Task: estimate the r²SCAN result for UAsTe in P4/nmm, #129 (+4.5% (001) biaxial strain, out-of-plane dimension fixed).
Answer: magnetic moment per atom 0.86 Bohr magnetons per atom
As measured, unstrained UAsTe (I4/mmm) has a saturation moment per atom of 0.43 μB (magnetization).